DFT results

Task: estimate the RPBE result for Y5Sn3 [P63/mcm].
Answer: volume 29.5 Å³/atom
When it is measured, the volume is 28.03 Å³/atom (diffraction).

Task: estimate the r²SCAN, at 300 K with vibrations result for rock-salt EuO.
Answer: volume 16.3 Å³/atom
Experimentally, EuO (Fm-3m) has a volume of 17.01 Å³/atom (diffraction).

Task: estimate the r²SCAN+rVV10 result for CrB-type YSi [No. 63].
Answer: volume 21.6 Å³/atom

Task: estimate the RPBE result for Cr2(SO4)3 [R-3].
Answer: volume 13.4 Å³/atom
Experimentally, it has a volume of 12.30 Å³/atom (diffraction).

Task: estimate the rVV10 result for YCd4O(BO3)3 [No. 8].
Answer: volume 12.3 Å³/atom
In experiments on it, the volume is 11.94 Å³/atom (293 K, diffraction).

Q: What does BLYP give for DyCuGe [No. 186]?
A: The volume is 20.1 Å³/atom.

Q: What does PET-MAD (a learned potential that was trained on r²SCAN), at its own relaxed structure and not DFT's give for B2 YRh [No. 221]?
A: The volume is 19.9 Å³/atom.
In experiments on it, the volume is 19.77 Å³/atom (diffraction).

Task: estimate the vdW-DF2 result for CrB-type NbB.
Answer: volume 12.0 Å³/atom
As measured, NbB (Cmcm) has a volume of 11.39 Å³/atom (diffraction).

Task: estimate the DFT-LDA result for BaMn2P2 [I4/mmm].
Answer: volume 17.2 Å³/atom
Experimentally, BaMn2P2 (I4/mmm) has a volume of 21.29 Å³/atom (diffraction).

Q: What does r²SCAN+rVV10 give for orthorhombic GdMnO3?
A: The volume is 11.5 Å³/atom.
Measurements on it find a volume of 11.59 Å³/atom (diffraction).

Q: What does PBE+D3 give for full-Heusler Ni2HfSn?
A: The volume is 15.0 Å³/atom.
Measurements on Ni2HfSn (Fm-3m) find a volume of 15.19 Å³/atom (diffraction).

Q: What does BLYP give for cubic BSb?
A: The volume is 19.2 Å³/atom.

Q: What does BLYP give for alpha-ThC2?
A: The volume is 16.5 Å³/atom.
When it is measured, the volume is 14.69 Å³/atom (diffraction).

Task: estimate the PET-OMATPES (a learned potential that was trained on r²SCAN), at its own relaxed structure and not DFT's result for MnPd [Pm-3m] (remark: in space group P4/mmm).
Answer: volume 15.0 Å³/atom
Experimentally, it has a volume of 15.63 Å³/atom (diffraction).

Q: What does HSEsol give for antiferroelectric KCN?
A: The volume is 22.1 Å³/atom.

Task: estimate the DFT (PBEsol) result for zinc-blende CdS.
Answer: volume 24.7 Å³/atom
When it is measured, the volume is 24.81 Å³/atom (diffraction).

Q: What does BLYP give for KInS2 [No. 15]?
A: The volume is 31.2 Å³/atom.
Measurements on it find a volume of 27.91 Å³/atom (diffraction).

Q: What does HSE06 hybrid DFT give for tetragonal SrMoO4?
A: The volume is 14.8 Å³/atom.
As measured, SrMoO4 (I41/a) has a volume of 14.71 Å³/atom (diffraction).

Q: What does HSE06+D3 give for CsCl-type NH4Cl [No. 215]?
A: The volume is 9.2 Å³/atom.

Task: estimate the AM05 result for NaInSe2 [No. 166].
Answer: volume 24.1 Å³/atom
When it is measured, the volume is 23.79 Å³/atom (diffraction).

Q: What does HSEsol give for A-La2O3?
A: The volume is 15.9 Å³/atom.
Experimentally, La2O3 (Ia-3) has a volume of 18.62 Å³/atom (diffraction).

Task: estimate the PBE+U result for pyrite-type MnSe2 [No. 205].
Answer: volume 23.2 Å³/atom
As measured, MnSe2 (Pa-3) has a volume of 22.02 Å³/atom (diffraction).

Task: estimate the rVV10 result for HoPt3 [No. 221].
Answer: volume 17.9 Å³/atom
When it is measured, the volume is 16.78 Å³/atom (diffraction).

Q: What does optB86b-vdW give for PdSn2 [No. 142]?
A: The volume is 22.0 Å³/atom.
Experimentally, PdSn2 (I41/acd) has a volume of 21.37 Å³/atom (diffraction).